HSE gives chalcopyrite ZnSnP2 (I-42d) a calculated largest gap near E_F of 1.721 eV and a calculated energy separation between the highest filled and lowest empty states of 1.721 eV. Measurements on ZnSnP2 (I-42d) find a band gap of 1.6 eV (chalcopyrite, direct, approximate value).
r2SCAN+rVV10 gives titanium replacing tin (TiSn) in Sr2SnO4 (P42/ncm, no. 138) (1 in 4) a calculated largest gap near E_F of 3.676 eV and a calculated energy separation between the highest filled and lowest empty states of 3.676 eV. Experimentally, undoped Sr2SnO4 (Cmce) has an optical gap of 4.6 eV (roughly, at an unstated temperature, by optical absorption).
r²SCAN predicts that nitrogen replacing phosphorus (NP) (next to 4 Ga) in In2Ga4P5As (R3, no. 146) (1 in 10) has a calculated largest gap near E_F of 0.229 eV and a calculated energy separation between the highest filled and lowest empty states of 0.229 eV.
HSE gives phosphorus replacing oxygen (PO) (site 4 of 11) in Ca5Ge3O11 (P-1, no. 2) (1 in 22) a calculated largest gap near E_F of 1.994 eV, a calculated energy separation between the highest filled and lowest empty states of 1.843 eV, a total magnetic moment per cell of 1 μB and a maximum local spin moment of 0.415 μB.
r2SCANh predicts that a neutral missing oxygen atom (VO) (4-fold site) in AcScO3 (Imma, no. 74) (30-atom cell) has a calculated largest gap near E_F of 3.115 eV and a calculated energy separation between the highest filled and lowest empty states of 2.038 eV.
DFT-LDA gives MgY2ZrO6 (P21/c) a calculated largest gap near E_F of 4.393 eV and a calculated energy separation between the highest filled and lowest empty states of 4.393 eV.
HSE predicts that chalcopyrite AgAlSe2 has a calculated largest gap near E_F of 2.312 eV and a calculated energy separation between the highest filled and lowest empty states of 2.312 eV. Experimentally, it has a band gap of 2.55 eV.
DD-RSH-CAM gives vanadium replacing chromium in scheelite-type SrCrO4 (1 in 4) a calculated largest gap near E_F of 2.850 eV, a calculated energy separation between the highest filled and lowest empty states of 2.247 eV, a total magnetic moment per cell of 1 μB and a maximum local spin moment of 0.337 μB. When undoped SrCrO4 (P21/c) is measured, the band gap is 2.44 eV (powder, UV-visible diffuse reflectance).
HSE gives InAl2N3 (R3) a calculated largest gap near E_F of 3.255 eV and a calculated energy separation between the highest filled and lowest empty states of 3.255 eV.
HSE predicts that silicon replacing germanium (SiGe) (5-fold site) in Fe2Ge3 (P-4c2, no. 116) (1 in 24) has a calculated largest gap near E_F of 0.645 eV and a calculated energy separation between the highest filled and lowest empty states of 0.645 eV.
HSE predicts that a neutral missing tellurium atom (VTe) in Rb2TeSe2 (Cc, no. 9) (30-atom cell) (remark: doubtful: a hybrid seldom loses a moment, so this one has probably kept a false state from its start) has a calculated largest gap near E_F of 0.944 eV, a total magnetic moment per cell of 0.000 μB and a maximum local spin moment of 0.227 μB.
revPBE0 gives KNaRu2O6 (C2/c, no. 15) (remark: not the ground state) a calculated largest gap near E_F of 3.130 eV, a calculated energy separation between the highest filled and lowest empty states of 3.130 eV and a maximum local spin moment of 0.489 μB.
HSE gives neutral antisite zinc on the magnesium sublattice (ZnMg) (site 3 of 3) in Mg5ZnO6 (P4/mmm, no. 123) (48-atom cell) a calculated largest gap near E_F of 4.615 eV and a calculated energy separation between the highest filled and lowest empty states of 4.615 eV.
HSE predicts that PdSi3P4 (I-42m, no. 121) has a calculated largest gap near E_F of 0.956 eV and a calculated energy separation between the highest filled and lowest empty states of 0.956 eV.
HSE predicts that a neutral S vacancy (5-fold site) in Ca3Y3AgS8 (R-3m) (30-atom cell) has a calculated largest gap near E_F of 0.817 eV and a calculated energy separation between the highest filled and lowest empty states of 0.817 eV.
HSE gives a neutral missing sulfur atom (VS) in WSeS (P-6m2, no. 187) (24-atom cell) a calculated largest gap near E_F of 0.651 eV and a calculated energy separation between the highest filled and lowest empty states of 0.651 eV. As measured, WSeS (P3m1) has an optical gap of 1.89 eV (film, 1 layer, 4 K, reflectance contrast and photoluminescence).
r²SCAN gives lithium replacing cadmium (LiCd) in chalcopyrite CdGeAs2 (I-42d, no. 122) (1 in 8) a calculated largest gap near E_F of 0.390 eV and a calculated energy separation between the highest filled and lowest empty states of 0.000 eV. As measured, undoped CdGeAs2 (I-42d) has a band gap of 0.53 eV.
HSE gives cadmium replacing zinc (CdZn) (site 2 of 2) in ordered Hg0.25Zn0.75Se (Pmn21, no. 31) (8.33% Cd) a calculated largest gap near E_F of 1.557 eV and a calculated energy separation between the highest filled and lowest empty states of 1.557 eV.
DD-PBE0 predicts that phosphorus replacing nitrogen (PN) (3-fold site) in BaN3Cl (P21/m, no. 11) (1 in 18) has a calculated largest gap near E_F of 4.950 eV and a calculated energy separation between the highest filled and lowest empty states of 4.950 eV.
r²SCAN gives InAl2P3 (Cc, no. 9) a calculated largest gap near E_F of 1.961 eV and a calculated energy separation between the highest filled and lowest empty states of 1.961 eV.
HISS gives Nb substituting for Cu in Cu2ZnGeTe4 (I-42m) (1 in 8) (remark: doubtful: the moment doesn't fit the electron count, so bands are partly filled on this k-mesh) a calculated largest gap near E_F of 0.461 eV, a calculated energy separation between the highest filled and lowest empty states of 0.000 eV, a total magnetic moment per cell of 0.750 μB and a maximum local spin moment of 1.015 μB.
r²SCAN gives Pb substituting for Bi in LaBiAl2O6 (R32) (1 in 4) a calculated largest gap near E_F of 2.746 eV and a calculated energy separation between the highest filled and lowest empty states of 0.282 eV.
optB88-vdW gives phosphorus replacing magnesium (PMg) in rocksalt MgSe (1 in 16) a calculated largest gap near E_F of 1.256 eV and a calculated energy separation between the highest filled and lowest empty states of 0.456 eV. Measurements on undoped MgSe (zincblende, F-43m) find a band gap of 4.0 eV.
r2SCAN0 predicts that a neutral O vacancy (3-fold site) in SrSiV2O8 (P-3) (36-atom cell) (remark: doubtful) has a calculated largest gap near E_F of 3.695 eV.
r²SCAN gives a neutral missing zinc atom (VZn) (site 5 of 6) in MgZn6O7 (R3m, no. 160) (42-atom cell) a calculated largest gap near E_F of 1.161 eV and a calculated energy separation between the highest filled and lowest empty states of 0.000 eV.
r²SCAN predicts that I substituting for Se in ZrSn2S4Se2 (C2/m) (1 in 12) has a calculated largest gap near E_F of 0.676 eV and a calculated energy separation between the highest filled and lowest empty states of 0.000 eV.
GGA-PBEsol gives a neutral Cs vacancy in CsRbLi2Se2 (P4mm) (48-atom cell) a calculated largest gap near E_F of 2.420 eV and a calculated energy separation between the highest filled and lowest empty states of 0.000 eV.
AM05+U gives wurtzite BP a calculated largest gap near E_F of 0.893 eV and a calculated energy separation between the highest filled and lowest empty states of 0.893 eV. Experimentally, BP (F-43m) has a band gap of 2.0 eV (298 K).
HISS gives Mg2FeTaO6 (R3, no. 146) (remark: not the ground state) a calculated largest gap near E_F of 4.756 eV, a calculated energy separation between the highest filled and lowest empty states of 4.756 eV and a maximum local spin moment of 4.189 μB.
DFT-LDA gives Rh substituting for Zn in spinel ZnGa2O4 (Fd-3m) (12.5% Rh) (remark: doubtful) a calculated largest gap near E_F of 0.896 eV.
B1WC gives Cl substituting for O (site 2 of 2) in Y3VO6 (R-3) (1 in 24) (remark: doubtful) a calculated largest gap near E_F of 1.227 eV.
DD-PBE0 gives phosphorus replacing boron (PB) in CuBC4N4 (P-43m, no. 215) (1 in 4) a calculated largest gap near E_F of 5.393 eV and a calculated energy separation between the highest filled and lowest empty states of 5.393 eV.